DFT results

With r2SCAN+rVV10, we obtain for a (331)-oriented surface of CaGdMg₂ in Fm3̄m a work function of 3.2 eV.

With r2SCAN+rVV10, we obtain for a (101̄)-oriented surface of PdTe₇Se₃₂ in P1 a surface energy of 0.2 J/m².

In the lab, Ba2As2Se5 (P21) shows a band gap of 1.45 eV (monoclinic Ba2As2Se5 type, powder, diffuse reflectance). Calculations on Ba₂As₂Se₅ in P2₁ with r2SCAN yield a calculated band gap of 1.3 eV.

With r2SCAN, we obtain for interstitial S in ScHf2N3 in P-3m1 (remark: with one N atom pushed out of its site, with the framework broken) a binding energy of one added S atom of -5.47 eV.

With r2SCAN+D4, we obtain for Bi2GeTe4 in R-3m a barrier to sliding of 1.86 meV/Å².

Calculations on hexagonal gadolinium oxide with PBEsol, at the ground state's structure yield an estimated depth of Ce³⁺'s 5d level below the conduction band of 0.49 eV.

Calculations on a (100)-oriented surface of NaBiCl₄ (sodium tetrachlorobismuthate) in P2/c with the study of adsorption in HSE06+D4 (starting from r2SCAN's structures) yield an adsorption energy of CO by HSE06+D4 of -0.06 eV.

Calculations on a (011)-oriented surface of NaPt₂Ga₄ in Pnma with r2SCAN yield a work function of 3.7 eV.

Calculations on AgMg2InSe4 in Cm with HSE06 yield a calculated least direct gap of 1.14 eV, a calculated band gap with spin-orbit coupling of 1.12 eV, a density of 4.47 g/cm³ and an energy above competing phases of 26 meV/atom.

With r2SCAN+U, we obtain for a (0001)-oriented surface of Cd₂FeSbO₆ in R3 a surface energy of 0.7 J/m².

With r2SCAN, we obtain for CrRhGe in P6̄2m a density of 8.49 g/cm³, an energy above competing phases of -10 meV/atom, a cohesive energy of 4.65 eV/atom and a states at Fermi level of 0.45 per eV per atom.

Calculations on Ga₂SnTe in I4̄2d with the study of doping limits (r2SCAN+rVV10, against HSE06's band edges) yield a n-type doping limit below the conduction-band bottom of 0.17 eV and a p-type doping limit above the valence-band top of -0.16 eV.